Calculated properties

With WC, we obtain for TiMoCu₂ [Imm2] (at the lattice parameters of TiMoAl₂) a density of states within about 0.2 eV of the Fermi level of 1.236 states/eV per atom and a mean Fermi velocity of 1.730 10⁵ m/s.

With WC, we obtain for ScTiP [P4/nmm] a density of states within about 0.2 eV of the Fermi level of 0.936 states/eV per atom.

With r²SCAN+SOC, we obtain for ZrCoNiSi₂ [I-4m2] a density of states within about 0.2 eV of the Fermi level of 0.393 states/eV per atom, a largest spin moment on one atom of 0.971 μB and a largest orbital moment on one atom, in size of 0.037 μB.

With HISS, we obtain for Na2Pd3 [Immm] a density of states within about 0.2 eV of the Fermi level of 0.306 states/eV per atom.

With GAM, we obtain for delta-Al₃Ni₂ a density of states within about 0.2 eV of the Fermi level of 0.294 states/eV per atom.

Calculations on HfPd₆Zn [P4/mmm] (+0.75% (001) biaxial strain) with DFT-PBEsol yield a density of states within about 0.2 eV of the Fermi level of 0.816 states/eV per atom, an energy relative to the unstrained cell of 0.831 meV/atom and a mean in-plane stress, positive in tension of 1.185 GPa.

With optB88-vdW, we obtain for BaZnGe [P63/mmc] (+2.4% biaxial strain in the (0001) plane) a density of states within about 0.2 eV of the Fermi level of 0.204 states/eV per atom.

With DFT (LDA), we obtain for LaSc₂Zn [P4/mmm] a density of states within about 0.2 eV of the Fermi level of 1.404 states/eV per atom.

With DFT-r2SCAN, we obtain for Co₃InN [Pm-3m] a density of states within about 0.2 eV of the Fermi level of 0.329 states/eV per atom, a spin polarisation near the Fermi level of -50.64 % and a largest spin moment on one atom of 1.127 μB.

With DFT-r2SCAN, we obtain for YScGa₂N₄ [P4/mmm] (at the lattice parameters of YScIn₂N₄) a density of states within about 0.2 eV of the Fermi level of 0.111 states/eV per atom.

Calculations on ZrNi2Si2 [I4/mmm] with DFT-PBEsol yield a density of states within about 0.2 eV of the Fermi level of 0.591 states/eV per atom.

With r²SCAN+rVV10, we obtain for V₂Cr₃ [I4/mmm] a density of states within about 0.2 eV of the Fermi level of 0.639 states/eV per atom.

With LAK, we obtain for L12 TiPt3 [Pm-3m] a density of states within about 0.2 eV of the Fermi level of 0.340 states/eV per atom and a mean Fermi velocity of 2.845 10⁵ m/s.

With DFT-PBEsol, we obtain for Mn₃Ga [Fm-3m] (remark: not the ground state) a density of states within about 0.2 eV of the Fermi level of 1.366 states/eV per atom, a mean Fermi velocity of 1.535 10⁵ m/s, a spin polarisation near the Fermi level of 29.86 % and a largest spin moment on one atom of 1.181 μB. In the lab, Mn3Ga (I4/mmm) shows an ordered moment of 2 μB (powder, for Mn, neutron diffraction).

With DFT (LDA), we obtain for ZnBiP [I2₁2₁2₁] a density of states within about 0.2 eV of the Fermi level of 0.030 states/eV per atom.

Calculations on Ta₇Mo [Cmmm] (-2.4% (010) biaxial strain) with TPSS yield a density of states within about 0.2 eV of the Fermi level of 1.180 states/eV per atom.

With DFT-HSE06, we obtain for ScMnAsO [P4/nmm] (+1% biaxial strain in the (001) plane, other dimensions held) a density of states within about 0.2 eV of the Fermi level of 0.144 states/eV per atom, a spin polarisation near the Fermi level of 16.23 %, a largest spin moment on one atom of 4.404 μB, an energy relative to the unstrained cell of 2.088 meV/atom and a mean in-plane stress, positive in tension of 2.072 GPa.

Calculations on CaAu₂P [Cm] with DFT (LDA) yield a density of states within about 0.2 eV of the Fermi level of 0.410 states/eV per atom, a mean Fermi velocity of 4.575 10⁵ m/s, a Drude plasma energy (mean over directions) of 3.575 eV and a resistivity times mean free path, ρλ (mean over directions) of 19.68 10⁻¹⁶ Ω m².

Calculations on La2Ni3Ga [P-6m2] with HISS yield a density of states within about 0.2 eV of the Fermi level of 0.523 states/eV per atom.

With r²SCAN-L, we obtain for Ta₂Nb₄C₃ [P3m1] a density of states within about 0.2 eV of the Fermi level of 0.282 states/eV per atom.

Calculations on 3R-tantalum diselenide (at 6 gigapascals) with DFT (LDA) yield a density of states within about 0.2 eV of the Fermi level of 0.776 states/eV per atom and a mean Fermi velocity of 2.963 10⁵ m/s.

With DFT-r2SCAN, we obtain for IrRhZnGa [F-43m] (-3% (110) biaxial strain) a density of states within about 0.2 eV of the Fermi level of 0.228 states/eV per atom, a mean Fermi velocity of 9.645 10⁵ m/s, an energy relative to the unstrained cell of 34.37 meV/atom and a mean in-plane stress, positive in tension of -14.60 GPa.

Calculations on InGeSb₂ [R-3m] with HISS yield a density of states within about 0.2 eV of the Fermi level of 0.405 states/eV per atom and a mean Fermi velocity of 11.20 10⁵ m/s.

With DFT-HSE06, we obtain for Ti2Cu3Ga [R-3m] (on the lattice of Sc2Cu3Ga) a density of states within about 0.2 eV of the Fermi level of 0.448 states/eV per atom, a spin polarisation near the Fermi level of -7.88 % and a largest spin moment on one atom of 1.412 μB.

With BLYP, we obtain for Zr₄PdHg [P4/mmm] a density of states within about 0.2 eV of the Fermi level of 0.896 states/eV per atom.

Calculations on LaIn2Ge2 [P-3m1] with optB88-vdW yield a density of states within about 0.2 eV of the Fermi level of 0.403 states/eV per atom.

Calculations on Hf₂Ru [P-3m1] with DFT-HSE06 yield a density of states within about 0.2 eV of the Fermi level of 0.976 states/eV per atom.

With DFT (LDA), we obtain for HfPt2Ag [P4/mmm] a density of states within about 0.2 eV of the Fermi level of 0.269 states/eV per atom and a mean Fermi velocity of 7.419 10⁵ m/s.

Calculations on Ti3Ge [Cmcm] with DFT-HSE06 yield a density of states within about 0.2 eV of the Fermi level of 0.428 states/eV per atom.

With DFT (LDA), we obtain for MgTiCuZn [F-43m] (+1% (110) biaxial strain) a density of states within about 0.2 eV of the Fermi level of 0.519 states/eV per atom, a mean Fermi velocity of 4.210 10⁵ m/s, an energy relative to the unstrained cell of 2.145 meV/atom and a mean in-plane stress, positive in tension of 2.234 GPa.

Calculations on CaZrP₂ [R-3m] with DFT-HSE06 yield a density of states within about 0.2 eV of the Fermi level of 0.087 states/eV per atom.

Calculations on CsRbK2CuAs2 [R3m] with BLYP yield a density of states within about 0.2 eV of the Fermi level of 0.677 states/eV per atom, a spin polarisation near the Fermi level of -34.30 % and a largest spin moment on one atom of 0.168 μB.